Simulation summary

compound, symmetry, system, expt., functional, remark, result
elpasolite Cs2NaLuBr6, Fm-3m, -, -, N12, doubtful, hole mass (harmonic mean over directions) 1.480 m_e
GaB, "R3m, no. 160", -, -, PBEsol, -, "density of states within about 0.2 eV of the Fermi level 0.216 states/eV per atom; mean Fermi velocity 12.07 10⁵ m/s; Drude plasma energy (mean over directions) 9.154 eV; Drude plasma energy (in the basal plane) 8.493 eV; Drude plasma energy (along c) 10.35 eV; resistivity times mean free path, ρλ (mean over directions) 8.364 10⁻¹⁶ Ω m²"
Sr3GeO5, "P-43m, no. 215", pressure: 10 GPa, -, PET-OMat-S (machine-learned potential), -, volume 15.5 Å³ per atom
CsYSe2, "P-3m1, no. 164", -, -, TASK, -, electron effective mass 0.56 electron masses
TaNb2Au6Ga3, Cmmm, -, -, PET-OMAD-S (machine-learned potential), -, lowest optical phonon at the zone centre (negative if imaginary) 60.10 cm⁻¹
V3Zn4, "P6/mmm, no. 191", -, -, vdW-DF-cx, -, formation energy 0.15 eV per atom
Rb3I2Cl, "Cmcm, no. 63", -, -, PET-OMAD-S (machine-learned potential), -, bulk modulus 11 GPa
Ni5Al2, "R-3m, no. 166", -, -, PBEsol, -, bulk modulus 193 GPa
MgZnCdO3, "P1, no. 1", -, -, PBEsol, -, electron effective mass 0.18 electron masses
C15 NbCr2, -, under biaxial strain of +1.5% in the (001) plane, -, HISS, without LO-TO splitting, highest zone-center phonon 469 cm⁻¹
P, P-3m1, -, "P (Cmce): volume 19.03 Å³/atom (293 K, diffraction)", rVV10, -, volume 21.6 Å³ per atom
Nb2Ge, "P-62m, no. 189", -, -, r²SCAN, -, density 8.359 g/cm³; mean distance to the nearest neighbour 2.661 Å; lattice constant a 7.178 Å; lattice constant c 3.452 Å; mean distance from the Ge site to its first shell of neighbours 2.699 Å
LaAlTe2, "Pm, no. 6", under uniaxial strain of -2.4% in the [001] direction, -, PBEsol, -, "energy relative to the unstrained cell 5.201 meV/atom; uniaxial stress, positive in tension -2.510 GPa"
ordered BeS0.2Te0.8, "R3m, no. 160", under biaxial strain of +1% in the (10-10) plane, -, HSE06, -, lowest optical phonon at the zone centre (negative if imaginary) 50.17 cm⁻¹
ordered Mg0.75Hg0.25S, "P-43m, no. 215", pressure: 2 GPa, -, PBEsol, -, calculated band gap 2.01 eV
Ga4AlAs3Sb2, R3m, "+2.4% biaxial strain in the (10-10) plane, other dimensions held", -, HISS, -, calculated band gap 0.43 eV
SrPtGa2Si, "I4mm, no. 107", -, -, PBEsol, -, density of states within about 0.2 eV of the Fermi level 0.404 states/eV per atom; shear modulus (Hill average) 33.72 GPa; Young's modulus (Hill average) 89.50 GPa; elastic constant C11 110.1 GPa; elastic constant C12 64.11 GPa; elastic constant C13 73.48 GPa
Ga2AlPAs2, "Cm, no. 8", -, -, PBEsol, -, volume 21.9 Å³ per atom
SrAgZn2Ga, "Imm2, no. 44", -, -, PBEsol, -, lowest optical phonon at the zone centre (negative if imaginary) 40.51 cm⁻¹
AgAuSn8, "C222, no. 21", "ε_biax = +2% in the (100) plane, all other strains zero", -, r²SCAN, without LO-TO splitting, highest zone-center phonon 122 cm⁻¹
Hg2OTe, "I-42d, no. 122", -, -, PBEsol, -, bulk modulus 63 GPa
Ag2HgPbS2TeSe, P1, -, -, r²SCAN, -, formation energy -0.18 eV per atom
Ca2Ga3Al, Cm, -, -, r2SCAN-L, -, density of states within about 0.2 eV of the Fermi level 0.325 states/eV per atom
NaLaAuBi, "F-43m, no. 216", -, -, r²SCAN, -, volume 27.7 Å³ per atom